Calculated properties

When PaNiBN [P4/nmm] is calculated with DFT-r2SCAN, the bare Drude plasma energy is 2.65 eV, the smallest principal Drude plasma energy ħω_p is 0.75 eV, the lowest plasmon frequency is 18.25 eV, the percentage of solar radiation absorbed by an opaque slab is 48 %, the visible light transmission (VLT) through a 10 nm film is 29 % and the energy width ΔE of the hyperbolic window is 0.10 eV. We ran DFT-r2SCAN on Ti4ZnSnC2 [P-6m2] and found that its bare Drude plasma energy is 3.44 eV, its smallest principal Drude plasma energy ħω_p is 1.35 eV, its lowest plasmon frequency is 15.89 eV, its plasmonic quality factor −ε_1/ε_2 at 633 nm is 0.07, its percentage of solar radiation absorbed by an opaque slab is 46 % and its visible light transmission (VLT) through a 10 nm film is 30 %. In experiments on In (I4/mmm), the plasma energy is 10.9 eV (unrestricted Drude plus two-Lorentz fit). We ran DFT-r2SCAN on In [P6_3/mmc] and found that its bare Drude plasma energy is 9.35 eV, its smallest principal Drude plasma energy ħω_p is 9.07 eV, its lowest plasmon frequency is 11.11 eV, its plasmonic quality factor −ε_1/ε_2 at 633 nm is 3.4, its percentage of solar radiation absorbed by an opaque slab is 9 % and its visible light transmission (VLT) through a 10 nm film is 15 %. When TaTc [Pm-3m] is calculated with DFT-r2SCAN, the bare Drude plasma energy is 5.40 eV, the lowest plasmon frequency is 15.76 eV, the percentage of solar radiation absorbed by an opaque slab is 43 %, the visible light transmission (VLT) through a 10 nm film is 8 % and the average interband contribution to Im(ε) in the 800–2500 nm range is 8.3. When ε-HfH2 [I4/mmm] is calculated with DFT-r2SCAN, the bare Drude plasma energy is 4.08 eV, the lowest plasmon frequency is 10.41 eV, the percentage of solar radiation absorbed by an opaque slab is 46 %, the visible light transmission (VLT) through a 10 nm film is 28 %, the energy width ΔE of the hyperbolic window is 0.00 eV and the average interband contribution to Im(ε) in the 800–2500 nm range is 28. When Y5ScAl6 [Immm] is calculated with DFT-r2SCAN, the bare Drude plasma energy is 3.38 eV, the smallest principal Drude plasma energy ħω_p is 3.29 eV, the lowest plasmon frequency is 13.76 eV, the plasmonic quality factor −ε_1/ε_2 at 633 nm is 0.02, the percentage of solar radiation absorbed by an opaque slab is 42 % and the visible light transmission (VLT) through a 10 nm film is 16 %. We ran DFT-r2SCAN on Zr6In2N [Fm-3m] and found that its bare Drude plasma energy is 1.97 eV, its lowest plasmon frequency is 15.03 eV, its percentage of solar radiation absorbed by an opaque slab is 45 %, its visible light transmission (VLT) through a 10 nm film is 24 % and its average interband contribution to Im(ε) in the 800–2500 nm range is 43. When TiIrPdZn [I-4m2] is calculated with DFT-r2SCAN, the bare Drude plasma energy is 4.63 eV, the smallest principal Drude plasma energy ħω_p is 2.16 eV, the lowest plasmon frequency is 13.32 eV, the percentage of solar radiation absorbed by an opaque slab is 42 %, the visible light transmission (VLT) through a 10 nm film is 17 % and the energy width ΔE of the hyperbolic window is 0.00 eV.